DFT results

Sr2SeSO6 (Pm); GGA-PBE; cell volume per atom 15.4 Å3/atom
TaVS5 (I4mm), at 2 GPa; MACE-MPA-0 (machine-learned potential) (remark: doubtful: it relaxed to a cell whose proportions differ from the given one's by over 8%); cell volume per atom 31.3 Å3/atom
Al2Cu (P-3m1), +0.5% uniaxial strain along [1-100]; PET-MAD-S 1.6 (machine-learned potential); cell volume per atom 14.3 Å3/atom; vs lab value: unstrained Al2Cu (I4/mcm): volume 14.96 Å³/atom (diffraction)
zinc-blende AlAs (F-43m); PET-OMAD-S (machine-learned potential); cell volume per atom 22.9 Å3/atom; vs lab value: volume 22.67 Å³/atom (diffraction)
BaSb2 (P6/mmm); PET-MAD-S 1.6 (machine-learned potential); cell volume per atom 36.7 Å3/atom; vs lab value: BaSb2 (P21/m): volume 35.13 Å³/atom (diffraction)
KMgLuN2 (P-4m2), at 3 GPa; GGA-PBE; cell volume per atom 19.7 Å3/atom
Li2GeWO6 (R-3), +2.4% (10-10) biaxial strain; GGA-PBE; cell volume per atom 10.2 Å3/atom
MnFePdNi5 (Amm2), -3% (001) biaxial strain; GGA-PBE; cell volume per atom 11.6 Å3/atom